DFT-r2SCAN run on modderite (CoAs) finished: calculated energy band gap = 0.00 eV; vs lab value: band gap 0 eV (metallic, no gap)
DFT-HSE06 run on YTi0.875V0.125O3 [Pnma], configurationally random alloy finished: calculated energy band gap = 1.41 eV